Formula  Symmetry  Case  Theory  Remark  Result  experiment
Li2Zn3Mo4N8  P-3m1  temperature: 300  r2SCAN  -  c-axis phonon thermal conductivity κ$_{ph}$ at T = 300 K (Boltzmann transport equation, r²SCAN meta-GGA) 1.68 W/(m·K)  -
Na3(N3)2F  P-3m1  -  HSE06  -  calculated electronic band gap 5.5 eV  -
Ce$_{2}$IrN$_{3}$  #71  -  r2SCAN  the magnetic order is undecided  maximum local magnetic moment 0.33 Bohr magnetons; saturation magnetization 0.11 T; spin polarization ratio at the Fermi energy (absolute value) 53 %; lowest energy among non-FM spin configurations, referenced to FM 1.9 meV per magnetic atom  -
NbWO3Cl4  Cm  -  r²SCAN+rVV10  -  mass per unit volume 4.02 g/cm^3; ΔE vs. competing phases 35 meV per atom; cohesive energy 5.15 eV atom⁻¹; DOS at the Fermi level 0.23 per eV per atom  -
KBaSb  #194  -  r²SCAN+rVV10  -  net magnetic moment μ 0.0 μB per atom  -
Li$_{2}$Ga$_{3}$  #127  -  PBEsol  -  mass per unit volume 4.49 g/cm^3; DOS at the Fermi level 0.28 per eV per atom  -
LaBiO$_{2}$Te  #12  -  r²SCAN+rVV10  -  net magnetic moment μ 0.0 μB per atom  -
PbZrO$_{3}$  #148  -  r2SCAN  -  mean atomic volume 17 A^3/atom  PbZrO3 (Pbam): volume 14.27 Å³/atom (100 K, diffraction)
PbI$_{2}$  #59  -  r²SCAN+rVV10  -  lowest Γ-point optical vibrational wavenumber 23 cm-1; frequency of the highest optical mode at the Γ point (LO–TO splitting included) 128 cm-1; smallest principal static dielectric constant 7.29  -
LuOI  #129  -  r2SCAN  -  largest principal effective mass of holes 4.47 m0; vertical energy spacing from the valence band edge to the next band below 0.22 eV; minimum energy separation to the next conduction band for states near the CBM 0.00 eV; minimum splitting between the top two valence bands near the VBM 0.00 eV; avg. in-plane m$_{h}$* from r2SCAN 0.47 m0  -
CaPb$_{2}$Br$_{6}$  #71  -  HSE06  -  calculated electronic band gap 3.9 eV  -
LiCu$_{3}$O$_{2}$  #72  -  r2SCAN  -  calculated electronic band gap 0.9 eV  -
SrHgCd  #194  -  r2SCAN  -  rigidity modulus 16 GPa; tensile modulus 43 GPa  -
LuMg$_{2}$TaO$_{6}$  #146  -  HSE06  -  net magnetic moment μ 0.0 μB per atom  -
BiSbF$_{6}$  #146  -  HSE06  -  calculated electronic band gap 6.2 eV  -
BiSnTe  #156  -  r²SCAN+rVV10  -  ΔE$_{f}$ 0.0 eV atom⁻¹  -
Li$_{3}$CrF$_{6}$  #225  -  r²SCAN+U  -  ΔE$_{f}$ -3.0 eV atom⁻¹  -
LaAgOF$_{2}$  #62  -  r2SCAN  -  net magnetic moment μ 0.0 μB per atom  -
cubic perovskite CsPbCl$_{3}$  -  -  r²SCAN+rVV10  -  pressure derivative of the average refractive index (dn/dP) 33.31 10⁻³ per GPa; largest stress-optical coefficient 47.3 per TPa; highest AO figure of merit for longitudinal acoustic waves 49.95 10⁻¹⁵ s³/kg; maximum n⁷p²/(ρv) for Brillouin scattering 877.9 10⁻⁹ m² s/kg  -
InSiHS  #11  -  r²SCAN+rVV10  -  mean atomic volume 22 A^3/atom  -
ZnW$_{2}$O$_{5}$Cl$_{4}$  #119  -  r²SCAN+D4  -  mass per unit volume 4.69 g/cm^3; ΔE vs. competing phases 29 meV per atom  -
Pt2B  P63/mmc  -  r²SCAN, from the optical spectrum  -  ħω_p (Drude) 5.96 eV  -
Ti$_{2}$TcH$_{2}$  #139  -  r2SCAN  -  electron-phonon resistivity at 300 K 15 micro-ohm cm  -
HfTiBN  #63  -  r2SCAN  -  ΔE$_{f}$ -1.4 eV atom⁻¹  -